Task: estimate the MS-B86bl result for Ti2TaSn (space group Fm-3m).
Answer: electronic DOS in a window of about ±0.2 eV centered on the Fermi energy 0.792 states/eV per atom and average electron speed at the Fermi level 3.155 10⁵ m/s

Task: estimate the PBEsol result for Ge1 Mn5 (space group P3̄m1).
Answer: S-wave velocity of the polycrystalline material 2.498 km s⁻¹ and Debye characteristic temperature from elastic data 375.2 K

Q: What does rev-vdW-DF2 give for La2Rh4NiPdB2 (space group I4/mmm) (remark: doubtful: it includes the strain energy of another functional's geometry)?
A: The formation enthalpy is -0.66 eV/atom.

Task: estimate the LDA result for K2 O2 Pd1 (space group Cmc2₁) (remark: doubtful: it includes the strain energy of another functional's geometry).
Answer: formation enthalpy -1.32 eV/atom

Task: estimate the PBEsol result for YScV2O8 (space group I-4) (+0.75% biaxial strain in the (001) plane).
Answer: strain-induced change in total energy 1.131 meV per atom and average in-plane stress (tensile positive) 2.179 GPa

Task: estimate the PBEsol result for Ti4Pt4In2BiSb (space group I-4) (+1.5% uniaxial strain along [110]) (remark: doubtful).
Answer: low-frequency dielectric constant 27.9

Q: What does r2SCAN+SOC give for Ag2 Cl6 Ga1 Na1 (space group R3)?
A: The formation enthalpy is -1.18 eV/atom.

Task: estimate the PBEsol result for Ag1 Pd1 Zr1 (space group P4/nmm).
Answer: formation enthalpy -0.38 eV/atom

Q: What does CAM-B3LYP give for ordered Mg₀.₇₅Hg₀.₂₅O (space group P6̄m2)?
A: The theoretical lowest direct band-gap energy E_dir is 4.063 eV.

Q: What does DD-r2SCANH give for Cs3 S2 Se2 Ta1 (space group Fmm2) (-1% (001) biaxial strain)?
A: The theoretical electronic band gap is 4.58 eV.

Task: estimate the PBEsol result for ScGaAl2N4 (space group P-42m).
Answer: hole effective mass m_h* harmonically averaged over directions 2.800 m₀, G_Hill 76.77 GPa, VRH Young's modulus 201.7 GPa, C11 238.1 GPa and C12 148.1 GPa

Q: What does SOGGA give for O2 Po1 (space group Fm3̄m) (+3% (001) biaxial strain)?
A: The V/N is 13.9 Å³ per atom.
In the lab, unstrained O2 Po1 (Fm-3m) shows a volume of 15.33 Å³/atom (diffraction).